Task: estimate the rev-vdW-DF2 result for CdCl2-type CoCl2 (R-3m).
Answer: lowest optical phonon at the zone centre (negative if imaginary) 158.6 cm⁻¹

Q: What does LAK give for W3GeSi5 (Fmm2) (-3% uniaxial strain along [001], other dimensions held) (remark: doubtful)?
A: The density of states within about 0.2 eV of the Fermi level is 0.065 states/eV per atom.

Q: What does revPBE give for a sheet of BiSb5Te9 (+2% uniaxial strain in its plane, at right angles to a shortest lattice vector)?
A: The theoretical smallest direct gap is 0.874 eV.

Task: estimate the rigid-ion Morse (force field) result for orthorhombic SiZrO4 (Cmmm) (remark: doubtful: it relaxed to a cell whose proportions differ from the given one's by over 8%).
Answer: volume 10.5 Å³ per atom
Experimentally, SiZrO4 (I41/amd) has a volume of 10.86 Å³/atom (diffraction).

Task: estimate the PET-OMat-S (machine-learned potential) result for Hf3TiN4 (R-3m).
Answer: volume 11.2 Å³ per atom

Task: estimate the DFT (LDA) result for tetragonal Ni2AuSn (P4/mmm) ((001) plane strained biaxially by +2.4%).
Answer: volume 14.0 Å³ per atom

Q: What does DFT (r2SCAN) give for hexagonal LiI (P6_3mc)?
A: The theoretical band gap is 5.04 eV.
Experimentally, LiI (P63mc) has an optical gap of 6.12 eV (film, exciton spectrum).

Q: What does DFT-PBE give for rhombohedral RbSbF6 (R-3) (remark: without LO-TO splitting)?
A: The top optical phonon is 569 cm⁻¹.

Q: What does DFT-PBEsol give for epsilon-NbN (initial space group P63/mmc)?
A: The density of states within about 0.2 eV of the Fermi level is 0.594 states/eV per atom.

Task: estimate the PET-OMAD-S (machine-learned potential) result for orthorhombic Na2PtO2 (Immm) ((001) plane strained biaxially by -2.4%).
Answer: energy relative to the unstrained cell 7.504 meV/atom and mean in-plane stress, positive in tension -4.092 GPa

Task: estimate the MACE-MPA-0 (machine-learned potential) result for rhombohedral Bi2RuFeO6 (R3) ((0001) plane strained biaxially by -3.6%).
Answer: volume 12.7 Å³ per atom

Q: What does DFT (LDA) give for monoclinic Pb3HfTi2O9 (Cm)?
A: The transverse speed of sound in a polycrystal is 2.190 km/s and the elastic Debye temperature is 315.0 K.

Task: estimate the DFT-PBE result for cubic AgCl (Pm-3m).
Answer: energy relative to the Cmcm structure 105.9 meV/atom

Task: estimate the PET-OMat-S (machine-learned potential) result for monoclinic Hf2ZrNiSi4 (Pm).
Answer: bulk modulus 127 GPa

Q: What does MACE-MPA-0 (machine-learned potential) give for LaLuO3 (P3m1) (+0.8% biaxial strain in the (0001) plane)?
A: The volume is 14.8 Å³ per atom.

Q: What does PET-OMat-S (machine-learned potential) give for Na2FeO4 (Cmcm) (-2.4% biaxial strain in the (001) plane)?
A: The volume is 13.7 Å³ per atom.

Q: What does PET-OMat-S (machine-learned potential) give for Ga3AlSb2As2 (Pmm2) (+1% biaxial strain in the (100) plane)?
A: The energy relative to the unstrained cell is 1.747 meV/atom and the mean in-plane stress, positive in tension is 1.055 GPa.

Q: What does PBE0@PBE give for trigonal ordered Ge0.875Si0.125 (P3m1)?
A: The theoretical smallest direct gap is 1.300 eV.

Task: estimate the vdW-DF-C09 result for trigonal Zr4Pb4C5Ge3 (P3m1).
Answer: density of states within about 0.4 eV of the Fermi level 0.441 states/eV per atom

Q: What does HSE06@PBE give for monoclinic K2H2OS (Pm)?
A: The theoretical smallest direct gap is 4.715 eV.

Task: estimate the LDA+U result for CuMnO2 (P-1) (remark: doubtful).
Answer: hole mass (harmonic mean over directions) 2.282 m_e

Q: What does DFT-PBE give for monoclinic SnCdTe2 (C2/m) (same cell size and shape as SnGeTe2)?
A: The density of states within about 0.2 eV of the Fermi level is 0.260 states/eV per atom and the mean Fermi velocity is 5.983 10⁵ m/s.

Q: What does rev-vdW-DF2 give for ZnSnO2 (P4mm)?
A: The volume is 17.3 Å³ per atom.

Q: What does DFT-PBEsol give for trigonal ordered Mg0.25Zn0.75O (P3m1) ((0001) plane strained biaxially by -2%)?
A: The hole mass (harmonic mean over directions) is 0.639 m_e, the energy relative to the unstrained cell is 6.669 meV/atom and the mean in-plane stress, positive in tension is -4.423 GPa.